DFT results

Cu12AlZnBi2 (P-6m2, hexagonal), -2.4% [11-20] uniaxial strain | BLYP | DOS near EF (about ±0.4 eV) 0.302 states/eV per atom
MoSTe, free-standing 2D crystal | r2SCAN (remark: doubtful) | CBM depth below vacuum 5.3 eV
CuCo3 (P-6m2, hexagonal) | r2SCAN | DOS near EF (about ±0.2 eV) 0.850 states/eV per atom | average electron speed at the Fermi level 3.253 10⁵ m/s | spin polarization near EF -69.20 % | highest spin moment of any atom 1.850 Bohr magnetons
AuSe (P6_3mc, hexagonal) | LDA | calculated electronic band gap 0.0 eV; vs experiment: AuSe (β, C2/m): band gap 0.7 eV (bulk)
ScN (P63/mmc) | GLLB-SC | calculated min. direct gap 2.461 eV; vs experiment: ScN (rock-salt, Fm-3m): smallest direct gap 2.1 eV
CuO (Cmce, orthorhombic), +2.4% (001) biaxial strain, out-of-plane dimension fixed | r2SCAN+rVV10 | calculated electronic band gap 0.0 eV
Li2Ni3F8 (R-3m, rhombohedral) | LDA | magnetic moment per atom 0.5 Bohr magnetons per atom
CuAu-ordered GaAlN2 | PBE | average volume per atom 11 Å³/atom
InGaSTe (Fmmm, orthorhombic), at p = 1 GPa | r2SCAN | lattice parameter a 6.911 angstrom | b 10.87 angstrom | lattice parameter c 11.42 angstrom | ρ 5.327 g/cc | average nearest-neighbor distance 2.776 angstrom
MgMn (Pm-3m) | PBEsol (remark: not the ground state) | average volume per atom 16 Å³/atom
BaMgSi (P4/nmm, tetragonal) | PET-OMAD-S (machine-learned potential) | K0 33 GPa
ZrNiCu (P-62m, hexagonal), +1.5% [1-100] uniaxial strain | PET-OMAD-S (machine-learned potential) | average volume per atom 14 Å³/atom
bcc Na | LDA | DOS near EF (about ±0.2 eV) 0.432 states/eV per atom | average electron speed at the Fermi level 10.96 10⁵ m/s | Voigt–Reuss–Hill shear modulus 3.03 GPa | Hill-averaged Young's modulus 8.19 GPa | elastic stiffness coefficient c11 10.20 GPa | elastic stiffness coefficient c12 8.76 GPa; vs experiment: shear modulus 2.53 GPa (bcc, 298 K), Young's modulus 6.8 GPa (bcc), C11 7.3 GPa (cubic, single crystal, 298 K, adiabatic), C12 6.33 GPa (single crystal, 298 K)
rutile-type RuO2 | GFN1-xTB (tight binding) | average volume per atom 11 Å³/atom; vs experiment: volume 10.45 Å³/atom (diffraction)
Y2Sc4AlN7 (I4mm) | r2SCAN (remark: doubtful: it includes the strain energy of another functional's geometry) | formation enthalpy -1.9 eV/atom
wurtzite ZnO, +1.5% [11-20] uniaxial strain | PBE | strain energy 0.937 meV atom⁻¹ | axial stress under uniaxial loading (tensile positive) 1.699 GPa